Computed values

B2 HgLa; DFT (PBE); bulk modulus 50 GPa
orthorhombic HgTe5Zn4 (Imm2, No. 44); PET-MAD-S 1.6+D3(BJ) (machine-learned potential); bulk modulus 48 GPa
tetragonal Ba3HfO5 (I4/mcm, No. 140); SevenNet-l3i5 (machine-learned potential); bulk modulus 57 GPa
face-centered cubic Pt; RPBE; bulk modulus 231 GPa; vs experiment: bulk modulus = 278.3 GPa (300 K)
CuS (P63mc); DFT (PBE); bulk modulus 76 GPa
cubic RuSi (P2_13, No. 198), at the lattice parameters of CoSi; PET-OMAD-S (machine-learned potential); bulk modulus 553 GPa
orthorhombic GaHg4O8V (F222, No. 22); PET-OMAD-S+D3(BJ) (machine-learned potential); bulk modulus 76 GPa
rhombohedral Hg5SeTe4 (R3m, No. 160); PET-OMAD-S (machine-learned potential); bulk modulus 42 GPa
hexagonal Mo3Te8Ti (P-6m2, No. 187); rVV10; bulk modulus 38 GPa
Be5Pd (F-43m); CHGNet 0.3.0 (machine-learned potential); bulk modulus 114 GPa
monoclinic As2CoMnSb2 (Pm, No. 6); MACE-MPA-0 (machine-learned potential); bulk modulus 65 GPa
rhombohedral Bi2GeSe2Te2 (R3m, No. 160); PET-MAD-S 1.6 (machine-learned potential); bulk modulus 36 GPa
cubic Al4CdO8Sn (F-43m, No. 216); SevenNet-l3i5 (machine-learned potential); bulk modulus 166 GPa
rhombohedral Mg3O8Sn2Zn (R-3m, No. 166); rigid-ion Morse (force field); bulk modulus 151 GPa
tetragonal Co3Rh3TaW (P-4m2, No. 115); SevenNet-0 (machine-learned potential); bulk modulus 217 GPa
tetragonal Ag2BaSe2 (I4/mmm, No. 139); PET-OMat-S (machine-learned potential); bulk modulus 47 GPa
cubic AlInO3 (Pm-3m, No. 221); MACE-MPA-0 (machine-learned potential); bulk modulus 146 GPa
rhombohedral AlN2Sc (R-3m, No. 166), at the lattice parameters of InAlN2; PET-OMAD-S (machine-learned potential); bulk modulus 166 GPa
cubic AsBa2O6Ta (Fm-3m, No. 225); DFT (LDA); bulk modulus 165 GPa
cubic GeTe (Fm-3m); DFT (PBE); bulk modulus 49 GPa; vs experiment: GeTe (rhombohedral, R3m): bulk modulus = 38.7 GPa (ceramic, 300 K, derived from ultrasonic sound velocities)
trigonal CTaW (P3m1, No. 156); DFT (PBEsol); bulk modulus 301 GPa
zinc-blende CdTe; PET-OMat-S (machine-learned potential); bulk modulus 34 GPa; vs experiment: bulk modulus = 42.4 GPa (cubic, 298 K)
monoclinic As2Cr2H2O10Pb (C2/m, No. 12); PET-OMat-S (machine-learned potential); bulk modulus 83 GPa
cubic O6SnSr2Zr (Fm-3m, No. 225); DFT (PBEsol); bulk modulus 162 GPa
tetragonal Nb8Ni2SbSi (P422, No. 89); PET-OMat-S (machine-learned potential); bulk modulus 172 GPa
cubic AgMg2Zn (Fm-3m, No. 225); rev-vdW-DF2; bulk modulus 57 GPa
TiGeC2 (P63mc); PET-MAD-S 1.6 (machine-learned potential); bulk modulus 161 GPa
cubic Ni4O8PbTi (F-43m, No. 216); DFT (PBEsol) (remark: not the ground state); bulk modulus 173 GPa
trigonal S2Se3Te3Ti4 (P3m1, No. 156); PBE+D3(BJ); bulk modulus 38 GPa
monoclinic AlGa3In2N6 (Cm, No. 8); SevenNet-l3i5 (machine-learned potential); bulk modulus 154 GPa
hexagonal Ag2Ba2PSb (P-6m2, No. 187); DFT (PBEsol); bulk modulus 51 GPa
anduoite (As2Ru); DFT (PBE); bulk modulus 150 GPa